orthorhombic Sn2PbSi5 (space group Cmm2) by PET-OMAD-S (machine-learned potential) -> mean atomic volume 25.4 Å3/atom
tetragonal Sn2InTaO6 (space group P4/mmm) by SevenNet-l3i5 (machine-learned potential) -> mean atomic volume 14.1 Å3/atom
hexagonal BaIn2P2 (space group P63/mmc) by r2SCAN -> mean atomic volume 28.1 Å3/atom [observed: BaIn2P2 (P21/m): volume 26.92 Å³/atom (90 K, diffraction)]
monoclinic H4NiO2Cl2 (space group C2/m) by rSCAN -> mean atomic volume 11.5 Å3/atom
monoclinic Ca2HfSnO6 (space group C2/m) by r2SCAN -> mean atomic volume 12.7 Å3/atom
monoclinic NbMo5N6 (space group C2/m), -1.5% uniaxial strain parallel to [001] by PET-OMat-S (machine-learned potential) -> mean atomic volume 10.1 Å3/atom
tetragonal Pb6SnSe7 (space group I4/mmm), -1% uniaxial strain parallel to [001] by PBE -> mean atomic volume 29.5 Å3/atom
monoclinic Sb4Se3SI4 (space group Pm), -2% uniaxial strain parallel to [100] by PET-OMAD-S+D3(BJ) (machine-learned potential) -> mean atomic volume 27.5 Å3/atom
cubic KCdWNbO6 (space group F-43m) by TPSS -> mean atomic volume 12.8 Å3/atom
Ba2TiSnO6 (space group P4/mmm) by SevenNet-0 (machine-learned potential) -> mean atomic volume 13.9 Å3/atom
rhombohedral GeSb2Te4 (GST124) (space group R-3m), (0001) biaxial strain, ε = -1% by PBEsol -> mean atomic volume 28.6 Å3/atom
monoclinic CoNiCu (space group C2) by EAM (force field) -> mean atomic volume 11.3 Å3/atom
Hf5N5O2 (space group C2/m) by PBE -> mean atomic volume 11.8 Å3/atom
zinc-blende BP (space group F-43m), +1.5% uniaxial strain along [111] by r2SCAN -> mean atomic volume 11.8 Å3/atom [observed: unstrained BP (F-43m): volume 11.77 Å³/atom (diffraction)]
zinc-blende gallium phosphide (space group F-43m) by GFN1-xTB (tight binding) -> mean atomic volume 22.5 Å3/atom [observed: volume 20.24 Å³/atom (diffraction)]
trigonal ZrSi5C6 (space group P3m1) by SevenNet-0 (machine-learned potential) -> mean atomic volume 11.4 Å3/atom
orthorhombic Pb4C3Ge (space group Amm2) by PET-MAD-S 1.6 (machine-learned potential) -> mean atomic volume 22.1 Å3/atom
tetragonal SiS2 (silicon disulfide) (space group P42/mnm) by optB88-vdW -> mean atomic volume 18.1 Å3/atom [observed: SiS2 (I-42d): volume 21.34 Å³/atom (diffraction)]
B1 potassium chloride by PBE -> mean atomic volume 32.5 Å3/atom [observed: volume 31.08 Å³/atom (298 K, diffraction)]
tetragonal GeSnSTe (space group P4/mmm), at 1 GPa by rev-vdW-DF2 -> mean atomic volume 25.5 Å3/atom
B2 TiPt (space group Pm-3m) by BLYP -> mean atomic volume 16.8 Å3/atom [observed: volume 16.26 Å³/atom (diffraction)]
monoclinic MnPd (space group C2/m) by PET-OMat-S (machine-learned potential) (remark: not the ground state) -> mean atomic volume 15.3 Å3/atom [observed: MnPd (P4/mmm): volume 14.84 Å³/atom (diffraction)]
tetragonal CdPbP2 (space group P-4m2), at 2 GPa by MS2 -> mean atomic volume 26.3 Å3/atom
monoclinic Pb2Sn2S3Se (space group Cm) by SevenNet-l3i5 (machine-learned potential) -> mean atomic volume 26.8 Å3/atom